First-principles data

r²SCAN gives TaNb$_{5}$AsSb$_{5}$ (Imm2, no. 44) a volume of 20.7 Å³ per atom. PET-MAD-S 1.6 (machine-learned potential) gives CaZn$_{4}$Se$_{5}$ (I$\bar{4}$m2, no. 119) a volume of 24.9 Å³ per atom. In experiments on unstrained MgTe (P63mc), the volume is 33.00 Å³/atom (diffraction). r²SCAN gives zinc-blende MgTe (uniaxial strain ε = +1% along [110]) a volume of 33.8 Å³ per atom. r²SCAN predicts that TiNiSi$_{4}$ (R$\bar{3}$m, no. 166) has a volume of 14.6 Å³ per atom. MACE-MPA-0 (machine-learned potential) predicts that Rh$_{3}$Ga (Fmmm, no. 69) has a volume of 14.1 Å³ per atom. r2SCAN+SOC predicts that TiRh2In (Fm-3m) has a volume of 15.5 Å³ per atom. SCAN0 gives YSH (P6$_{3}$/mmc, no. 194) (-2% biaxial strain parallel to (11$\bar{2}$0)) a volume of 14.5 Å³ per atom. PBEsol predicts that ordered YTe$_{0.5}$Se$_{0.5}$ (P4mm, no. 99) has a volume of 25.7 Å³ per atom. Experimentally, NiTe2 (P-3m1) has a volume of 22.94 Å³/atom (diffraction). r²SCAN gives NiTe2 (Pa-3) a volume of 21.8 Å³ per atom. PET-OMAD-S (machine-learned potential) gives Ag$_{3}$NbSeTe$_{3}$ (R3m, no. 160) a volume of 30.6 Å³ per atom. PBEsol gives ZnScGaSeS$_{2}$Te (P1, no. 1) a volume of 25.2 Å³ per atom. vdW-DF-cx gives Hf$_{3}$Si$_{2}$ (P4/mbm, no. 127) (-0.5% biaxial strain parallel to (001)) a volume of 17.6 Å³ per atom. r2SCAN+D3(BJ) gives IBr (Cmcm, no. 63) a volume of 37.5 Å³ per atom. OFR2 predicts that BeCu2GeTe2Se2 (C2) has a volume of 22.5 Å³ per atom. HSE06 predicts that Ag$_{2}$Au (I4/mmm, no. 139) has a volume of 17.6 Å³ per atom. r2SCAN+rVV10 gives SnPbSeTe (Pmn2$_{1}$, no. 31) a volume of 30.8 Å³ per atom.